Calculated properties

## SnPt2S3Se3, neutral Se vacancy defect (VSe) (site 3 of 3) in a sheet, pure-element reservoirs, 27-atom supercell
r2SCAN meta-GGA results
E_form: 2.1 eV

## NaCl-type calcium selenide
HSE06@PBE results
computed width of the largest electronic gap close to E_F: 3.161 eV
computed energy separation between the highest filled and lowest empty states: 3.161 eV
lab value: band gap 3.85 eV (NaCl structure, 2 K, indirect, X-Gamma)

## RbKTiCl6 (space group F-43m)
PET-MAD-S 1.6 (machine-learned potential) results
G_VRH: 7.71 GPa
Young's modulus E in the Hill approximation: 19.74 GPa
highest phonon frequency at q = 0 for the cell used in the calculation: 327.0 cm⁻¹
Poisson's ratio from the Hill-averaged bulk and shear moduli: 0.280
longitudinal wave velocity of the polycrystalline aggregate: 3.103 km/s
aggregate shear-wave velocity V_S: 1.715 km/s

## TiSnSe4 (space group P-3m1)
PW91 results
DOS within ~0.4 eV of E_F: 0.285 states/eV per atom

## lonsdaleite (carbon) (space group P6_3/mmc), (0001) facet, H-terminated 10.4 Å slab
HSE06@PBE results
ionization potential: 3.8 eV

## Ca6Ge2SO (space group C2/m)
DFT-LDA results
remark: doubtful: it includes the strain energy of another functional's geometry
heat of formation: -1.5 eV/atom

## In3Ga2As5(010) surface (space group Cm), 6.4 Å thick
PET-OMAD-S (machine-learned potential) results
surface energy γ: 0.6 J/m²

## Cd2Mg5Zn3Te10 (space group Pm)
GGA-PBEsol results
directionally averaged hole effective mass (harmonic mean): 0.326 m0
mixing enthalpy with respect to R3m CdZn4Te5 and R3m CdMg4Te5: 10.35 meV per atom

## zinc-blende cadmium sulfide(110) surface, 12.6 Å thick
PW91 results
ionization potential: 6.1 eV
lab value: CdS (phase not stated): ionisation energy 6.7 eV (single crystal, (110) face, 1x1 surface)

## InAlPAs(11-20) surface (space group R3m), 4.1 Å thick
HSE06@PBE results
computed direct band gap: 2.713 eV

## YScAl2O6 (space group R3), Ge replacing Sc (GeSc), 1 out of 4
DFT-LDA results
cell parameter a: 5.139 angstrom
lattice parameter c: 13.42 angstrom
⟨d_NN⟩ (dopant site, 6-fold coordination): 2.093 angstrom
change in cell volume per atom: -0.009 %

## Hf2Sn2S3Se5 (space group Cm), sheet, layer count 2
PBE+D3(BJ) results
remark: doubtful
electron affinity χ: 5.2 eV

## RuNiAl2 (space group Fm-3m)
GGA-PBE results
cell parameter a: 5.898 angstrom

## CoCu2 (space group I4/mmm)
RPBE results
magnetic moment per atom: 0.5 μ_B/atom

## Zn3CdCl8 (space group R-3m), neutral Cd-on-Zn antisite defect (CdZn), pure-element reservoirs, 24-atom supercell
MACE-MPA-0+D3(BJ) (machine-learned potential) results
E_form: 0.0 eV

## norsethite BaMgC2O6(11-20) surface (space group R-3m), 7.5 Å thick
DFT-LDA results
electron affinity χ: 3.0 eV

## Ba2CaWO6 (barium calcium tungstate) (space group I4/m)
r2SCAN+rVV10 results
cell volume per atom: 15 Å³ per atom
lab value: volume 14.76 Å³/atom (diffraction)

## SiGe (space group P63/mmc)
GGA-PBEsol results
cell parameter a: 3.925 angstrom
lattice parameter c: 12.83 angstrom
crystal density: 3.908 g/cm^3
average nearest-neighbor distance: 2.373 angstrom
shortest distance between non-H atoms: 2.343 angstrom

## Cd2Al4S7O (space group R3m)
GGA-PBEsol results
heat of formation: -1.1 eV/atom

## Bi4SSe5 (space group C2/m)
PBE+D3(BJ) results
heat of formation: -0.4 eV/atom

## WGeSn(100) surface (space group C2/m), 4.3 Å thick
GGA-PBEsol results
surface energy γ: 1.3 J/m²

## rock-salt magnesium oxide(001) surface, 10.5 Å thick
r2SCAN meta-GGA results
ionization potential: 5.4 eV
lab value: MgO (Fm-3m): ionisation energy 9.1 eV (UPS)

## double perovskite BYNO(110) surface, 8.9 Å thick
r2SCAN meta-GGA results
ionization potential: 5.5 eV

## SnSi3C4 (space group P-43m)
GGA-PBE results
cell volume per atom: 12 Å³ per atom

## RhSb3 (rhodium triantimonide) (space group Im-3), (110) facet, 9.8 Å thick
r2SCAN meta-GGA results
work function Φ: 4.7 eV

## Sn9Si (space group Cm), neutral Sn vacancy defect (VSn) (site 5 of 9), 30-atom cell, Sn-rich growth conditions
PET-OMat-S (machine-learned potential) results
E_form: 1.3 eV

## Nb2W2Mo(100) surface (space group C2/m), 19.7 Å thick
GGA-PBE results
average nearest-neighbor distance: 2.696 angstrom
slab thickness d between the centres of the outermost atoms: 18.00 angstrom
smallest interatomic separation: 2.541 angstrom

## zinc-blende tin carbide(110) surface, H-terminated 3.6 Å slab
r2SCAN meta-GGA results
slab thickness between the outermost non-H nuclei: 1.802 angstrom
shortest distance between non-H atoms: 2.161 angstrom

## WGeSi (space group I4mm), (110) surface, 11.5 Å film
GGA-PBE results
work function Φ: 4.3 eV

## In2AlN3 (space group P3m1), neutral N vacancy defect (VN) (next to 3 Al and 1 In), pure-element reservoirs, 24-atom supercell
LAK results
remark: doubtful: it includes the strain energy of another functional's geometry
E_form: 4.0 eV

## Mo4Te3SSe4, sheet
DFT-LDA results
remark: doubtful
ionization potential: 5.2 eV

## α-quartz SiO2 (space group P3221), (0001) surface, 5.5 Å film
GGA-PBEsol results
electron affinity χ: 4.8 eV
lab value: SiO2 (amorphous): electron affinity 0.9 eV (300 K, approximate)